Computed values

[DFT (PBEsol)] cubic Zr3VRu4 [Im-3m, No. 229]: density of states within about 0.4 eV of the Fermi energy = 0.934 states/eV per atom, degree of spin polarisation around E_F = 26.78 %, polycrystalline shear modulus in the Voigt-Reuss-Hill approximation = 81.07 GPa, Hill Young's modulus E_H = 215.3 GPa, maximum phonon frequency at Γ (simulation cell) = 254.9 cm-1, highest spin magnetic moment among all atomic sites = 0.590 Bohr magnetons
[DFT (PBEsol)] orthorhombic Ta5Bi [Cmmm, No. 65]: density of states within about 0.4 eV of the Fermi energy = 0.738 states/eV per atom, maximum phonon frequency at Γ (simulation cell) = 185.0 cm-1
[HISS] AuNiO2 [R-3m] (remark: doubtful: the cell isn't fully relaxed): density of states within about 0.4 eV of the Fermi energy = 0.232 states/eV per atom, degree of spin polarisation around E_F = 50.97 %, highest spin magnetic moment among all atomic sites = 1.461 Bohr magnetons
[DFT (PBEsol)] tetragonal ZrPd2Zn3 [P4mm, No. 99]: density of states within about 0.4 eV of the Fermi energy = 0.583 states/eV per atom, maximum phonon frequency at Γ (simulation cell) = 211.7 cm-1
[DFT (r2SCAN)] monoclinic Ba2MgCdAu4Zn4 [C2/m, No. 12], at the lattice parameters of Ba2MgInAu4Zn4: density of states within about 0.4 eV of the Fermi energy = 0.429 states/eV per atom
[optB88-vdW+SOC] HfVS2Se2 [P2/m]: density of states within about 0.4 eV of the Fermi energy = 0.540 states/eV per atom, highest spin magnetic moment among all atomic sites = 1.140 Bohr magnetons, maximum absolute local orbital moment = 0.018 Bohr magnetons
[r2SCAN+SOC] orthorhombic TaV5Pd4 [Cmmm, No. 65]: density of states within about 0.4 eV of the Fermi energy = 0.906 states/eV per atom, ΔH_mix relative to Ta3Pd2 (I4/mmm) and V3Pd2 (I4/mmm) = 51.60 meV/atom
[r2SCAN+SOC] orthorhombic Sc3Sb2Te [Immm, No. 71]: density of states within about 0.4 eV of the Fermi energy = 0.441 states/eV per atom
[hybrid DFT (HSE06)] tetragonal ZrTaSi [I4/mmm, No. 139]: density of states within about 0.4 eV of the Fermi energy = 0.392 states/eV per atom, maximum phonon frequency at Γ (simulation cell) = 360.1 cm-1
[DFT (r2SCAN)] monoclinic TaSn3Se8 [P2/m, No. 10]: density of states within about 0.4 eV of the Fermi energy = 0.193 states/eV per atom
[AM05] orthorhombic Zr2Ta3Al [Cmmm, No. 65]: density of states within about 0.4 eV of the Fermi energy = 1.159 states/eV per atom
[HSE06+D3(BJ)] trigonal Pt4S3Se5 [P3m1, No. 156], (0001) in-plane biaxial strain of +3%: density of states within about 0.4 eV of the Fermi energy = 0.173 states/eV per atom, strain energy = 24.00 meV/atom, average in-plane stress (tensile positive) = 6.966 GPa
[DFT (PBEsol)] CuCN2 [Cmcm]: density of states within about 0.4 eV of the Fermi energy = 0.542 states/eV per atom
[r2SCAN+D3(BJ)-ATM] spinel MgV2O4 [Fd-3m], +2% biaxial strain in the (001) plane (remark: not the ground state): density of states within about 0.4 eV of the Fermi energy = 0.408 states/eV per atom, degree of spin polarisation around E_F = 99.62 %, highest spin magnetic moment among all atomic sites = 1.642 Bohr magnetons, strain energy = -0.175 meV/atom, average in-plane stress (tensile positive) = 0.262 GPa [measured: MgV2O4 (Fd-3m): ordered moment = 0.47 μB (for V, the component along c, at a low temperature, by neutron diffraction, on a single crystal)]
[HSE06+D3(BJ)] 1T-tantalum(IV) selenide [P-3m1, No. 164]: density of states within about 0.4 eV of the Fermi energy = 0.384 states/eV per atom
[DFT (PBEsol)] trigonal BaSc3Al8 [P3m1, No. 156]: density of states within about 0.4 eV of the Fermi energy = 0.591 states/eV per atom, polycrystalline shear modulus in the Voigt-Reuss-Hill approximation = 42.67 GPa, Hill Young's modulus E_H = 106.8 GPa, c11 = 139.4 GPa, c12 = 35.87 GPa, c13 = 53.88 GPa
[DFT (r2SCAN)] orthorhombic VWMo2Si8 [Pmmm, No. 47]: density of states within about 0.4 eV of the Fermi energy = 0.242 states/eV per atom
[DFT (r2SCAN)] tetragonal Ti4AgZn [P4/mmm, No. 123]: density of states within about 0.4 eV of the Fermi energy = 0.714 states/eV per atom
[optPBE-vdW] fluorite-type LuH2 [Fm-3m]: density of states within about 0.4 eV of the Fermi energy = 0.199 states/eV per atom, unscreened plasma energy averaged over polarisation directions = 5.014 eV, (ρλ)_avg over directions = 14.09 10⁻¹⁶ Ω m²
[DFT (r2SCAN)] orthorhombic Pd4Au [Fmmm, No. 69]: density of states within about 0.4 eV of the Fermi energy = 1.382 states/eV per atom, maximum phonon frequency at Γ (simulation cell) = 204.4 cm-1
[HSEsol] tetragonal Mn2Co4In5Ga [I4/mmm, No. 139]: density of states within about 0.4 eV of the Fermi energy = 0.407 states/eV per atom, degree of spin polarisation around E_F = -43.32 %, highest spin magnetic moment among all atomic sites = 4.343 Bohr magnetons
[r2SCAN+SOC] rhombohedral Ti4VMo3C4 [R3m, No. 160]: density of states within about 0.4 eV of the Fermi energy = 0.767 states/eV per atom
[vdW-DF-cx] CdGa2 [I41/amd]: density of states within about 0.4 eV of the Fermi energy = 0.391 states/eV per atom
[WC] orthorhombic Ir6Cd3Al2Ga [Cmmm, No. 65]: density of states within about 0.4 eV of the Fermi energy = 0.463 states/eV per atom
[TASK] rhombohedral Hg7STe6 [R-3m, No. 166] (remark: doubtful): density of states within about 0.4 eV of the Fermi energy = 0.437 states/eV per atom
[rVV10] orthorhombic HfZr2Co6Sn3 [Immm, No. 71]: density of states within about 0.4 eV of the Fermi energy = 0.399 states/eV per atom, degree of spin polarisation around E_F = 19.71 %, highest spin magnetic moment among all atomic sites = 1.075 Bohr magnetons
[DFT (PBEsol)] NbAl [Pnma]: density of states within about 0.4 eV of the Fermi energy = 0.578 states/eV per atom, maximum phonon frequency at Γ (simulation cell) = 347.4 cm-1
[HSE12s] tetragonal Zr4V4Sn3Ge [I4mm, No. 107]: density of states within about 0.4 eV of the Fermi energy = 0.357 states/eV per atom, ΔH_mix relative to ZrVSn (P4/nmm) and ZrVGe (P4/nmm) = 8.313 meV/atom
[GFN1-xTB (tight binding)] orthorhombic tungsten(VI) sulfide [Imma, No. 74]: density of states within about 0.4 eV of the Fermi energy = 0.490 states/eV per atom, maximum phonon frequency at Γ (simulation cell) = 466.4 cm-1
[r2SCAN+SOC] rhombohedral La3Zn3SiGe2 [R32, No. 155]: density of states within about 0.4 eV of the Fermi energy = 0.582 states/eV per atom, ΔH_mix relative to LaZnSi (P-6m2) and LaZnGe (P-6m2) = -0.811 meV/atom
[WC] rock-salt HgSe [Fm-3m]: density of states within about 0.4 eV of the Fermi energy = 0.499 states/eV per atom
[PBEsol+SOC] tetragonal Fe3N2 [I4/mmm, No. 139], +0.75% uniaxial strain parallel to [100] (remark: not the ground state): density of states within about 0.4 eV of the Fermi energy = 1.170 states/eV per atom, highest spin magnetic moment among all atomic sites = 2.543 Bohr magnetons, maximum absolute local orbital moment = 0.068 Bohr magnetons